C20H20N4 (P-1): calculated and measured properties

Volume. Measurements give 9.45 Å³/atom (123 K, diffraction), 9.44 Å³/atom (123 K, diffraction) and 9.86 Å³/atom (293 K, diffraction). Calculations give 9 Å³/atom with r²SCAN+rVV10.